Ca2YSc (P4mm) by r²SCAN -> ħω_p 2.16 eV, rms band velocity at the Fermi level 2.57 ×10⁵ m/s, resistivity–mean free path product (ρλ) 29.3 ×10⁻¹⁶ Ω m², lowest free-carrier plasma energy 1.40 eV, largest intraband plasma frequency 2.45 eV, ρλ product along the best axis 23.0 ×10⁻¹⁶ Ω m²
tetragonal MoPd₄Pt₄ (I4/mmm) by r²SCAN -> occupation n_4d per Mo atom 4.9, DOS-weighted average of E − EF over occupied Mo 4d states -3.64 eV, occupation n_4d per Pd atom 9.2, DOS-weighted average of E − EF over occupied Pd 4d states -3.34 eV, occupation n_5d per Pt atom 8.9, DOS-weighted average of E − EF over occupied Pt 5d states -3.37 eV
orthorhombic La₂Au₃Ge (Fmmm) by r²SCAN -> reflectance trough wavelength 390 nm, reflectivity at the dip wavelength 33 %
tetragonal CaTiPt₂Zn (I4̄m2) by r²SCAN -> minimum platinum–zinc bond distance d_min 2.57 Å, minimum titanium–platinum bond distance d_min 2.57 Å, minimum calcium–platinum bond distance d_min 3.15 Å
tetragonal Tl₂ReBr₂Cl₄ (I4/mmm) by r2SCAN+rVV10 -> minimum rhenium–chlorine bond distance d_min 2.35 Å, minimum rhenium–bromine bond distance d_min 2.51 Å, minimum thallium–bromine bond distance d_min 3.48 Å
C16H24AgKN4O12 (I4/m) by r2SCAN+rVV10 -> ΔEf -0.57 eV per atom
rhombohedral NaInTa(PO₄)₃ (R3c) by r²SCAN -> minimum phosphorus–oxygen bond distance d_min 1.49 Å, minimum tantalum–oxygen bond distance d_min 1.97 Å, minimum indium–oxygen bond distance d_min 2.05 Å, minimum sodium–oxygen bond distance d_min 2.45 Å
trigonal ErH₃ by r²SCAN -> shear modulus 62.6 GPa, Young's modulus 152 GPa, transverse contraction ratio 0.21, density 7.80 g/cc, bulk modulus −V(∂P/∂V) 87.7 GPa, AU 0.49 [experimental value: ErH3 (hexagonal (hcp metal sublattice), P-3c1): bulk modulus = 70 GPa (pressure derivative fixed at 4, equation of state fit); ErH3 (hexagonal, P-3c1): density = 7.63 g/cm³]
trigonal Rb₂Pb₂BiSb (P3m1) by r2SCAN+rVV10 -> ΔEf -0.38 eV per atom
Ce2Rh3Si5 (Ibam) by r²SCAN -> bulk modulus K 139 GPa
hexagonal Zr₂MnAl₃ (P6₃/mmc) by r²SCAN -> average spin moment ms per Mn site including the moments it induces 3.24 μ_B
monoclinic HfI₂Cl₂ (P2/c) by r2SCAN+rVV10 -> electron effective mass 3.10 m₀
cubic ZrFe₄Sn (F4̄3m) by r²SCAN -> d ln μ/d ln V of the magnetic moment μ 0.96, bulk modulus −V(∂P/∂V) 112 GPa
monoclinic DyFeGe₂ (P2₁/m) by r²SCAN -> electric field gradient Vzz at Fe 3.16 ×10²¹ V/m², asymmetry parameter of the electric field gradient at Fe 0.41
cubic perovskite CsHgCl₃ by r2SCAN+rVV10 -> ħω_p 0.53 eV, rms band velocity at the Fermi level 2.92 ×10⁵ m/s, resistivity–mean free path product (ρλ) 662 ×10⁻¹⁶ Ω m²
tetragonal Zr₃Rh₂Zn (P4/mmm) by r²SCAN -> ΔEf -0.64 eV per atom
UB2 (P6/mmm) by r²SCAN (remark: metallic, and in good metals electrons carry most of the heat) -> B/G 0.96, longitudinal sound velocity vL 6.16 km/s, vt 4.07 km/s, average speed of sound 4.45 km/s, Debye temperature 594 K, minimum lattice thermal conductivity κ_min 1.6 W/m-K [experimental value: Debye temperature = 490.4 K (polycrystal, from elastic constants, resonant ultrasound)]
Ta4GeSi (P4/mcc) by r²SCAN -> elastic stiffness C11 341 GPa, elastic stiffness C12 170 GPa, elastic stiffness C13 160 GPa, elastic stiffness C33 330 GPa, elastic stiffness C44 135 GPa, elastic stiffness C66 128 GPa
hexagonal Ni₆Zn₂Al (P6̄2m) by r²SCAN -> spectral extent of optical hyperbolicity 0.00 eV, mean ε2 over 800–2500 nm (interband only, no Drude term) 47
tetragonal Zr₂FeRu (P4/mmm) by r²SCAN -> minimum zirconium–iron bond distance d_min 2.77 Å, minimum zirconium–ruthenium bond distance d_min 2.81 Å
monoclinic Tl₂Ag₂PdO₆ (C2/m) by r²SCAN -> occupation n_4d per Pd atom 7.9, Pd 4d-band center vs. VBM (occupied states) -4.08 eV, occupation n_2p per O atom 4.9, O 2p-band center vs. VBM (occupied states) -3.26 eV
tetragonal CaMg₂Sn₂ (I4/mmm) by r²SCAN -> elastic stiffness C11 77.8 GPa, elastic stiffness C12 18.8 GPa, elastic stiffness C13 27.9 GPa, elastic stiffness C33 94.6 GPa, elastic stiffness C44 1.8 GPa, elastic stiffness C66 11.1 GPa
monoclinic KTl₂In₃Cl₆ (C2/m) by r2SCAN+rVV10 -> ΔEf -1.23 eV per atom
La2Rh2Ir3B4 (Fmmm) by r²SCAN -> average net Bader charge per La atom 1.59 e, average net Bader charge per Rh atom -0.50 e, average net Bader charge per Ir atom -0.62 e, average net Bader charge per B atom -0.08 e
monoclinic InCrBr₃ (P2₁/c) by r2SCAN+U+rVV10 -> E_hull 3 meV per atom, density 4.77 g/cc
monoclinic VFe₂Pt₂ (C2/m) by r²SCAN (remark: metallic, and in good metals electrons carry most of the heat) -> B/G 2.57, longitudinal sound velocity vL 4.72 km/s, vt 2.39 km/s, average speed of sound 2.68 km/s, Debye temperature 332 K, minimum lattice thermal conductivity κ_min 0.91 W/m-K
monoclinic Na₂Pb₃ThS₆ (C2/m) by r2SCAN+rVV10 -> ΔEf -1.28 eV per atom
CeNbO4 (I41/a) by r2SCAN+U shifted to the HSE06 gap -> threshold energy for direct absorption of 1 per micrometer 3.37 eV, calculated energy difference ΔE (absorption onset minus band gap) 0.13 eV, threshold energy for direct absorption of 10 per micrometer 6.47 eV, α_dir(589 nm) 0.00 per μm, ideal solar cell efficiency for a 0.5 μm thick absorber with direct absorption only 1.5 %
trigonal TaV₃Ga₂C₂ (P3m1) by r²SCAN -> interband ε2 at 0.5 eV 32, interband ε2 at 0.75 eV 30, interband ε2 at 1 eV 32, interband ε2 at 1.25 eV 21, interband ε2 at 1.5 eV 18, interband ε2 at 2 eV 19
tetragonal NaPbRhF₆ (P4₂nm) by HSE -> calculated Eg 4.02 eV
AgBiSe2 (P-3m1) by r2SCAN+rVV10 -> elastic stiffness C11 93.7 GPa, elastic stiffness C12 49.5 GPa, elastic stiffness C13 49.7 GPa, elastic stiffness C33 102 GPa, elastic stiffness C44 15.1 GPa, elastic stiffness C14 5.9 GPa
triclinic FeS₂O₆ (P1̄) by r2SCAN+U -> electric field gradient Vzz at Fe 17.8 ×10²¹ V/m², asymmetry parameter of the electric field gradient at Fe 0.02